{"formula": "rutile SnO2", "sg": "P42/mnm", "case": "started as rutile", "experimental value": "formation enthalpy -577.6 kJ/mol (tetragonal, 298.15 K)", "xc": "r²SCAN", "heat of formation [eV/atom]": -1.87}
{"formula": "HfSiGe2", "sg": "R3m", "xc": "LDA+SOC", "calculated VBM–CBM gap [eV]": 0.00}
{"formula": "zinc-blende HgS", "experimental value": "HgS (F-43m): optical gap 0.54 eV (film, absorption edge from transmission and reflection)", "xc": "B3LYP", "calculated direct band gap [eV]": 0.545}
{"formula": "monoclinic HfWN (hafnium tungsten nitride)", "sg": "#8", "xc": "rev-vdW-DF2", "density of states N(E) averaged over approximately E_F ± 0.2 eV [states/eV per atom]": 0.313}
{"formula": "WMoSe3Te", "case": "2D form, +1.5% uniaxial strain in its plane, at right angles to a shortest lattice vector", "xc": "r²SCAN", "electron effective mass m* [m_e]": 0.45}
{"formula": "cubic perovskite SrTiO3", "case": "at 20 GPa", "experimental value": "SrTiO3 (Pm-3m) at ambient pressure: volume 11.85 Å³/atom (diffraction)", "xc": "rev-vdW-DF2", "average volume per atom [Å³/atom]": 11.0}
{"formula": "orthorhombic WSn3S8 (tungsten tin sulfide)", "sg": "#44", "case": "on the lattice of WMo3S8", "xc": "PBE+D3(BJ)", "average nearest-neighbour interatomic distance [Å]": 2.394, "average nearest-neighbor distance at the 6-coordinate Sn site [Å]": 2.542}
{"formula": "rhombohedral Ga5AlN6 (gallium aluminum nitride)", "sg": "#146", "xc": "PET-OMat-S (machine-learned potential)", "average volume per atom [Å³/atom]": 11.6}
{"formula": "trigonal Ga3AlP3Sb", "sg": "#156", "case": "+3% biaxial strain in the (10-10) plane", "xc": "PBEsol", "average volume per atom [Å³/atom]": 23.1}
{"formula": "orthorhombic CsBaBr3 (cesium barium bromide)", "sg": "#62", "case": "on the lattice of CsSrBr3", "xc": "PBE", "average nearest-neighbour interatomic distance [Å]": 3.223, "average nearest-neighbor distance at the 6-coordinate Ba site [Å]": 3.157}
{"formula": "hexagonal WSSe", "sg": "#187", "xc": "PBE", "hole effective mass m_h* harmonically averaged over directions [m_e]": 0.696}
{"formula": "trigonal In2GaP2Sb", "sg": "#156", "xc": "PBEsol", "elastic stiffness coefficient c44 [GPa]": 27.30, "Poisson's ratio ν_H in the Hill approximation": 0.279, "theoretical Vickers hardness (H_v, empirical model) [GPa]": 4.779, "longitudinal sound speed in the polycrystalline material [km/s]": 4.512, "shear sound speed (polycrystalline) [km/s]": 2.499, "θ_D from elastic constants [K]": 278.4}
{"formula": "zinc-blende CdTe", "sg": "#216", "case": "+1% biaxial strain in the (110) plane", "xc": "PBEsol", "lowest Γ-point phonon frequency excluding acoustic modes (imaginary reported as negative) [1/cm]": 138.3}
{"formula": "LaIn2Sn", "sg": "P4/mmm", "case": "+1% biaxial strain in the (110) plane", "xc": "MACE-MPA-0 (machine-learned potential)", "average volume per atom [Å³/atom]": 27.9}
{"formula": "tetragonal intermetallic Zr2Co2In", "sg": "#127", "case": "+3% uniaxial strain along [100], other dimensions held", "xc": "SevenNet-l3i5 (machine-learned potential)", "strain energy [meV per atom]": 7.294, "uniaxial stress σ (positive in tension) [GPa]": 4.348}
{"formula": "cubic intermetallic FeRuNi2", "sg": "#225", "xc": "PBE", "remark": "not the ground state; doubtful", "mass density [g cm⁻³]": 9.433, "average nearest-neighbour interatomic distance [Å]": 2.503, "a [Å]": 5.780, "average nearest-neighbor distance at the 8-coordinate Ru site [Å]": 2.503}
{"formula": "HfO2", "sg": "Pca21", "case": "at 9 GPa", "xc": "r²SCAN", "relative enthalpy ΔH (vs. fluorite phase) [meV per atom]": -43.82}
{"formula": "trigonal intermetallic Co2RhPt", "sg": "#156", "xc": "PBEsol", "density of states N(E) averaged over approximately E_F ± 0.2 eV [states/eV per atom]": 1.117, "spin polarization near E_F [%]": -25.62, "maximum spin magnetic moment on a single atom [μB]": 1.938}
{"formula": "GaAl2H9", "sg": "P-3m1", "xc": "PBE", "heat of formation [eV/atom]": 0.10}
{"formula": "monoclinic W2CoNiSi8 (tungsten cobalt nickel silicide)", "sg": "#10", "xc": "PBE", "density of states N(E) averaged over approximately E_F ± 0.4 eV [states/eV per atom]": 0.286}
{"formula": "monoclinic MgCd3Zn4O8 (magnesium cadmium zinc oxide)", "sg": "#8", "xc": "PBEsol", "average volume per atom [Å³/atom]": 13.2}
{"formula": "rhombohedral intermetallic Ca3Mg3Gd2", "sg": "#166", "case": "+2.4% biaxial strain in the (0001) plane", "xc": "PET-OMat-S (machine-learned potential)", "strain energy [meV per atom]": 7.915, "⟨σ_∥⟩ (tension positive) [GPa]": 1.665}
{"formula": "Lu2ScInN4", "sg": "R3m", "xc": "PBE", "electron effective mass m* [m_e]": 0.38}
{"formula": "monoclinic S2SiO6", "sg": "#14", "xc": "LDA", "average volume per atom [Å³/atom]": 11.7}